Calculated properties

formula & symmetry & case & theory & remark & result & measured \\
\hline
TaVSe$_{5}$ & Pm & - & PBE+D3(BJ) & doubtful: the gap is so narrow that the bands may be inverted & directional harmonic mean hole mass ⟨1/m$_{h}$*⟩⁻¹ 1.352 m_e & - \\
MgCuPCl & R3m & - & PBE+D3(BJ) & - & E$_{form}$ -0.68 eV per atom & - \\
ordered Zn$_{3}$Sn$_{0.5}$Ge$_{0.5}$ & Pmm2 & on the lattice of Cu6SnGe & DFT (PBEsol) & - & theoretical energy gap 0.00 eV & - \\
InGaAl2Se6 & Cm & +2.4% biaxial strain in the (001) plane, other dimensions held & r2SCAN meta-GGA & doubtful & directional harmonic mean hole mass ⟨1/m$_{h}$*⟩⁻¹ 0.793 m_e & - \\
ordered Hf$_{0.5}$Zr$_{0.5}$ & Cmmm & - & PET-OMAD-S (machine-learned potential) & - & volume per atom 21.7 Å³/atom & - \\
Au$_{4}$InBi & R3 & +3% uniaxial strain along [0001] & LDA (VWN) & - & theoretical energy gap 0.00 eV & - \\
α-CsCl & - & - & HSE06 hybrid DFT & - & theoretical smallest valence-to-conduction band gap at the same k-point 6.328 eV & band gap 8.0 eV \\
PbHgTe$_{2}$ & R3m & - & PBE+D3 & - & E$_{form}$ -0.10 eV per atom & - \\
ordered Sn$_{0.5}$Ge$_{0.5}$S$_{2}$ & I-4 & +2.4% uniaxial strain along [100], other dimensions held & mBJ & - & CBM effective mass 0.58 m_e & - \\
GaAlBP$_{3}$ & P3m1 & - & PET-MAD-S 1.6 (machine-learned potential) & - & lowest optical-branch frequency at the BZ center (negative for an imaginary mode) 63.69 cm^-1 & - \\
Ge$_{3}$C & P-4m2 & - & PET-OMAD-S (machine-learned potential) & without LO-TO splitting & ω$_{max}$(Γ) 564 cm^-1 & - \\
TiTa$_{5}$C$_{6}$ & P-3m1 & - & DFT (PBEsol) & - & ρ 13.12 g/cm³; avg. NN distance r$_{NN}$ 2.207 Å; lattice constant a 3.129 Å; c-axis length 15.29 Å; average distance from the Ti site to its 6 nearest neighbors 2.187 Å & - \\
half-Heusler TiCoSb & F-43m & -3% biaxial strain in the (111) plane, other dimensions held & LAK & - & strain-induced change in total energy 36.37 meV atom⁻¹; mean biaxial stress (tension positive) -11.89 GPa & - \\
cubic BaTiO$_{3}$ & - & +0.75% biaxial strain in the (110) plane & GW (G0W0 from LDA) & - & theoretical energy gap 3.05 eV & unstrained BaTiO3 (Pm-3m): band gap 3.41 eV (thermal gap from high-temperature equilibrium conductivity (above 600 C), conductivity minimum vs PO2) \\
Ruddlesden–Popper Li$_{2}$SrTa$_{2}$O$_{7}$ & I4/mmm & +1.5% uniaxial strain along [001] & DFT (PBE) & - & directional harmonic mean hole mass ⟨1/m$_{h}$*⟩⁻¹ 1.645 m_e; strain-induced change in total energy 0.555 meV atom⁻¹; σ (uniaxial, tension positive) 1.266 GPa & - \\
layered hexagonal AlN & - & -0.75% biaxial strain in the (10-10) plane & DFT (PBE) & - & c-axis length 4.155 Å; ρ 3.446 g/cm³; avg. NN distance r$_{NN}$ 1.912 Å; shortest center-to-vertex distance in the N coordination polyhedron 1.912 Å; maximum first-shell bond length around nitrogen 2.078 Å; lattice strain Δd/d$_{0}$ of the (10-10) planes 0.674 % & unstrained AlN (P63mc): density 3.3 g/cm³ (ceramic, 99% purity) \\
rock salt TlBr & - & +2.4% uniaxial strain along [001] & DFT (PBE) & without LO-TO splitting & ω$_{max}$(Γ) 47 cm^-1 & unstrained TlBr (Pm-3m): zone-centre TO phonon 43 cm⁻¹ (infrared reflectivity oscillator fit) \\
TaWMo$_{2}$ & P2/m & - & DFT (PBE) & - & volume per atom 16.4 Å³/atom & - \\
RuCo$_{2}$NiSi$_{8}$ & Cm & - & DFT (PBE) & - & density of states N(E) averaged over approximately E$_{F}$ ± 0.4 eV 0.364 states/eV per atom & - \\
YZn3C2 & P6/mmm & - & DFT (PBE) & - & volume per atom 13.2 Å³/atom & - \\
ordered Zn$_{0.25}$Cd$_{0.25}$Hg$_{0.5}$S$_{0.5}$Te$_{0.5}$ & P3m1 & +2% biaxial strain in the (0001) plane, other dimensions held & DFT-LDA & - & strain-induced change in total energy 7.691 meV atom⁻¹; mean biaxial stress (tension positive) 2.267 GPa & - \\
Zr$_{5}$C$_{2}$N$_{3}$ & R-3m & -2.4% biaxial strain in the (0001) plane & DFT (PBEsol) & - & lattice constant a 3.180 Å; c-axis length 40.46 Å; ρ 7.343 g/cm³; avg. NN distance r$_{NN}$ 2.267 Å; shortest center-to-vertex distance in the C coordination polyhedron 2.267 Å; maximum first-shell bond length around carbon 2.277 Å & - \\
SiC & P6$_{3}$/mmc & - & DFT (PBE) & - & density of states N(E) averaged over approximately E$_{F}$ ± 0.2 eV 0.111 states/eV per atom & - \\
WMoO4 & P-6m2 & +1% uniaxial strain along [1-100], other dimensions held & PBE+D3(BJ) & - & avg. NN distance r$_{NN}$ 2.040 Å; shortest center-to-vertex distance in the O coordination polyhedron 2.036 Å; maximum first-shell bond length around oxygen 2.053 Å & - \\
Ba$_{3}$Ti$_{2}$SnO$_{9}$ & Cmmm & - & PBE+U & doubtful & CBM effective mass 1.50 m_e & - \\
VO$_{2}$ & Pmc2$_{1}$ & - & PET-OMat-S (machine-learned potential) & not the ground state & volume per atom 11.3 Å³/atom & VO2 (P21/c): volume 9.84 Å³/atom (diffraction) \\
Ga2AlAsSb2 & Imm2 & - & PET-OMat-S (machine-learned potential) & - & E$_{form}$ -0.21 eV per atom & - \\
Sn$_{6}$S$_{3}$SeTe$_{2}$ & C2/m & - & PET-MAD-S 1.6 (machine-learned potential) & - & B$_{0}$ 37 GPa & - \\
ordered Zr$_{0.5}$Ti$_{0.5}$N & P-6m2 & +0.75% biaxial strain in the (0001) plane & r2SCAN meta-GGA & doubtful & average Fermi velocity 4.131 10⁵ m/s & - \\
zinc-blende GaAs & F-43m & - & DFT (PBE) & - & volume per atom 24.0 Å³/atom & volume 22.59 Å³/atom (diffraction) \\
Al6P5As & Cm & - & GFN1-xTB (tight binding) & without LO-TO splitting & ω$_{max}$(Γ) 404 cm^-1 & - \\
PbHf3Se8 & Cmmm & - & PET-OMat-S (machine-learned potential) & without LO-TO splitting & ω$_{max}$(Γ) 227 cm^-1 & - \\